Simulation summary

1. CsLaZnTe3 (space group Cmcm): r2SCAN density 5.01 g/cc, energy relative to the most stable decomposition products -4 meV atom⁻¹, cohesive energy 3.52 eV atom⁻¹; vs experiment: density 5.248 g/cm³ (orthorhombic, 153 K, calculated from X-ray cell)
2. CH$_{4}$O$_{2}$Se (space group P$\bar{1}$): r²SCAN+D4 average volume per atom 10 Å^3/atom
3. LuBiO$_{2}$Se (space group P2$_{1}$/m): HSE06+D3 calculated bandgap energy 2.7 eV
4. Ag3AuTe2 (space group P2_1, #4): r²SCAN+rVV10 modulus of rigidity 15 GPa, elastic modulus 39 GPa
5. KNaTe (space group Pnma): r²SCAN+rVV10 density 3.16 g/cc, energy relative to the most stable decomposition products -53 meV atom⁻¹, cohesive energy 2.73 eV atom⁻¹
6. GaVMoO$_{7}$ (space group Pm): PBE magnetic moment 0.0 μ_B/atom
7. Y$_{4}$Cu$_{7}$Be$_{2}$Si$_{7}$ (space group P1): PBE compression modulus 114 GPa
8. CdGeP$_{2}$ (space group Pna2$_{1}$), start: r²SCAN: G₀W₀@r²SCAN lowest direct QP gap from one-shot GW starting from r2SCAN 1.88 eV, E$_{g}$,dir − E$_{g}$ (G0W0 on r2SCAN) 0.02 eV; vs experiment: CdGeP2 (I-42d): band gap 1.72 eV
9. NO$_{3}$Cl (space group P2$_{1}$2$_{1}$2$_{1}$): r²SCAN+D4 calculated bandgap energy 3.5 eV
10. CsRbSe (space group Pnma): r²SCAN+rVV10 density 4.11 g/cc, cohesive energy 2.75 eV atom⁻¹
11. RbBi$_{2}$F$_{7}$ (space group P$\bar{3}$m1): HSE06 magnetic moment 0.0 μ_B/atom
12. RbCuHgF$_{6}$ (space group F$\bar{4}$3m): HSE06 enthalpy of formation -1.8 eV atom⁻¹